With DFT-PBEsol, we obtain for cubic Ga4Mn3TiCo8 (Pm-3m) a density of states within about 0.4 eV of the Fermi energy of 0.592 states/eV per atom, a spin polarization near EF of 61.04 %, an arithmetic mean of the Voigt and Reuss shear moduli of 88.00 GPa, a VRH-averaged elastic modulus E of 232.2 GPa, a C11 of 265.8 GPa and a C12 of 188.7 GPa.

With TM, we obtain for monoclinic MnO4 (P2/m) (ferromagnetic (100) planes stacked antiferromagnetically) a magnetic moment per atom of 0.00 Bohr magnetons per atom.

Calculations on MgSbF5 (Immm) with PET-MAD-S 1.6 (machine-learned potential) yield a lowest optical-branch frequency at the BZ center (negative for an imaginary mode) of -205.7 1/cm.

Calculations on hexagonal CdZnZr4C2 (P-6m2) with PET-MAD-S 1.6 (machine-learned potential) yield a lowest optical-branch frequency at the BZ center (negative for an imaginary mode) of 38.41 1/cm.

With DFT (r2SCAN), we obtain for InSbSe4 (P-1) (remark: doubtful: it includes the strain energy of another functional's geometry) a ΔEf of -0.30 eV/atom.

With HSEsol, we obtain for trigonal Cu2Ni3Ag (P-3m1) (remark: doubtful: the cell isn't fully relaxed) a magnetic moment per atom of 0.46 Bohr magnetons per atom.

With PET-OMat-S (machine-learned potential), we obtain for orthorhombic Ni4Zr2HfGe2Si2 (Immm) a K0 of 157 GPa.

With HSEsol, we obtain for URuIn5 (P4/mmm) (remark: not the ground state) a density of states within about 0.2 eV of the Fermi energy of 0.323 states/eV per atom, a spin polarization near EF of -2.39 % and a largest single-site spin moment (m_max) of 2.555 Bohr magnetons.

Calculations on Ti4NbMo5 (P4/mmm) with PET-OMat-S (machine-learned potential) yield a K0 of 173 GPa.

Calculations on Sn7Ge6Si (R3m) with DFT (r2SCAN) yield a cell parameter a of 4.322 Å, a c-axis length of 74.28 Å, a density of 5.367 g/cm³ and an avg. NN distance rNN of 2.575 Å.

With PET-OMat-S (machine-learned potential), we obtain for tetragonal CuCo2Hf2 (P4/mbm) (at the lattice parameters of Hf2Co2Au) an arithmetic mean of the Voigt and Reuss shear moduli of 36.51 GPa, a VRH-averaged elastic modulus E of 99.52 GPa, a C11 of 148.7 GPa, a C12 of 92.45 GPa, a C13 of 114.5 GPa and a C33 of 159.0 GPa.

Calculations on tetragonal Al2CuMo (P4/mmm) (under biaxial strain of -2.4% in the (100) plane) with PET-MAD-S 1.6 (machine-learned potential) yield an E_strained − E_unstrained of 12.66 meV/atom and an avg. in-plane stress (+ = tension) of -6.675 GPa.

Calculations on orthorhombic Cu3AsSe4 (Pmn21) with PET-MAD-S 1.6 (machine-learned potential) yield an average volume per atom of 21.4 Å3/atom.

Calculations on trigonal SnLaSbO6 (P-31m) with hybrid DFT (HSE06) yield an energy per atom referenced to the P312 atomic arrangement of 40.28 meV/atom.

With DFT-PBEsol, we obtain for rhombohedral VMgBr6 (R-3) (under biaxial strain of -3% in the (0001) plane) a density of states within about 0.2 eV of the Fermi energy of 0.613 states/eV per atom, a spin polarization near EF of 100 %, a largest single-site spin moment (m_max) of 1.198 Bohr magnetons, an E_strained − E_unstrained of 8.542 meV/atom and an avg. in-plane stress (+ = tension) of -1.926 GPa.

With PET-MAD-S 1.6 (machine-learned potential), we obtain for monoclinic Pb2SiTeSe3 (P21/m) an average volume per atom of 30.1 Å3/atom.

With DFT (r2SCAN), we obtain for rhombohedral ZnHg3STe3 (R3m) a ΔEf of -0.29 eV/atom.

Calculations on orthorhombic GaZn2Pd4Mg (Cmmm) (under 4 GPa) with DFT (r2SCAN) yield a density of states within about 0.4 eV of the Fermi energy of 0.290 states/eV per atom.

With HSE06+D3(BJ), we obtain for monoclinic C4H3Cl2NS (P21/c) a calculated band gap of 4.32 eV.

With DFT (LDA), we obtain for rhombohedral MnCd3Te4 (R3m) (ferromagnetic (0001) planes stacked antiferromagnetically) a largest single-site spin moment (m_max) of 4.487 Bohr magnetons.

Calculations on orthorhombic Ce2S2Cl5 (Cmmm) with DFT-PBEsol yield a calculated band gap of 0.00 eV.

With DFT-PBEsol, we obtain for tetragonal distrontium silicate (Sr2SiO4) (I4/mmm) a lowest optical-branch frequency at the BZ center (negative for an imaginary mode) of 146.5 1/cm, an average high-frequency dielectric constant of 3.851, an isotropically averaged refractive index n(λ → ∞) of 1.962 and a birefringence (ne − no) of -0.011. Measurements on Sr2SiO4 (phase not stated) find a refractive index of 1.732 (at 589 nm, middle principal value).

Calculations on Sc3MoCo4 (P4/mmm) with SevenNet-0 (machine-learned potential) yield a ΔEf of -0.29 eV/atom.

With DFT (r2SCAN), we obtain for PbZrN2 (R-3m) (remark: doubtful: two programs disagree under PBEsol) a lowest optical-branch frequency at the BZ center (negative for an imaginary mode) of -115.4 1/cm.

Calculations on trigonal Al2Ga2PAs3 (P3m1) (ε_[0001] = -1%, uniaxial) with SCAN yield an average volume per atom of 22.1 Å3/atom.

With SevenNet-0 (machine-learned potential), we obtain for hexagonal ZnMn3Ge2 (P6/mmm) (remark: without LO-TO splitting) a highest Γ-point phonon frequency of 301 1/cm.

With hybrid DFT (HSE06), we obtain for tetragonal Cu2SrO2 (I41/amd) an average volume per atom of 14.9 Å3/atom.

Calculations on rhombohedral UNaN4 (R-3m) with DFT-PBEsol (remark: doubtful) yield a c-axis length of 18.00 Å.

Calculations on inverse Heusler Fe2CoSi (F-43m) (+1% biaxial strain in the (001) plane) with hybrid DFT (HSE06) (remark: doubtful: the run may have ended in a false, metastable or unconverged electronic or spin state) yield a magnetic moment per atom of 1.56 Bohr magnetons per atom. When unstrained Fe2CoSi (F-43m) is measured, the saturation moment per atom is 1.22 μB (polycrystal, 5 K, SQUID magnetometry at 5 T).

Calculations on rhombohedral Al4Cu2Ti (R-3m) with MACE-MPA-0 (machine-learned potential) yield an average volume per atom of 15.0 Å3/atom.

Calculations on tetragonal Zn2Ru4VNb (P4/mmm) (ε_[110] = -1%, uniaxial) with PET-OMAD-S (machine-learned potential) yield an E_strained − E_unstrained of 1.332 meV/atom and a σ (uniaxial, tension positive) of -3.087 GPa.

With DFT (LDA), we obtain for trigonal Ti2TaPb3O9 (P-3m1) (at the lattice parameters of Ba3TaTi2O9) a calculated band gap of 0.00 eV.